Calculated properties

Task: estimate the r2SCAN result for AlHf₃C (space group Cmcm).
Answer: cell volume per atom 17.3 Å³ per atom

Task: estimate the r2SCAN result for Rh₃YO₆ (space group Cmmm).
Answer: cell volume per atom 11.6 Å³ per atom

Task: estimate the r2SCAN result for Zn₃Mg₂La (space group P6/mmm).
Answer: cell volume per atom 20.4 Å³ per atom

Q: What does r2SCAN give for Cu₂MgY₂ (space group C2/c)?
A: The cell volume per atom is 21.5 Å³ per atom.
As measured, Cu2MgY2 (P4/mbm) has a volume of 21.76 Å³/atom (diffraction).

Q: What does r2SCAN+rVV10 give for Lu₂Te₅O₁₃ (space group P1̄)?
A: The cell volume per atom is 14.7 Å³ per atom.
In experiments on it, the volume is 14.93 Å³/atom (diffraction).

Q: What does r2SCAN+rVV10 give for La8GeP3Te4 (space group R-3m)?
A: The cell volume per atom is 31.0 Å³ per atom.

Q: What does r2SCAN give for MgScY₂ (space group Cmmm)?
A: The cell volume per atom is 28.6 Å³ per atom.

Q: What does r2SCAN+U give for FeBiO₄ (space group I4₁/a)?
A: The cell volume per atom is 11.5 Å³ per atom.

Task: estimate the r2SCAN+rVV10 result for K2NdPmTe4 (space group P2/m).
Answer: cell volume per atom 36.7 Å³ per atom

Q: What does r2SCAN+rVV10 give for Zr₂NpK₃Te₆ (space group P1̄)?
A: The cell volume per atom is 33.0 Å³ per atom.

Q: What does r2SCAN+rVV10 give for ScNa₂Cl₅ (space group Cmcm)?
A: The cell volume per atom is 27.2 Å³ per atom.

Q: What does r2SCAN give for GaIrCa₄ (space group C2/c)?
A: The cell volume per atom is 28.3 Å³ per atom.

Q: What does r2SCAN give for IrMgYb₂O₆ (space group R3̄)?
A: The cell volume per atom is 11.6 Å³ per atom.

Task: estimate the r2SCAN+rVV10 result for C₃₀H₂₂Cl₂N₂O₄Pt (space group P1̄).
Answer: cell volume per atom 10.8 Å³ per atom

Q: What does r2SCAN+rVV10 give for NpPbKCl₆ (space group P3̄1c)?
A: The cell volume per atom is 32.8 Å³ per atom.

Task: estimate the r2SCAN result for YNaSi₂O₆ (space group P2₁/c).
Answer: cell volume per atom 13.3 Å³ per atom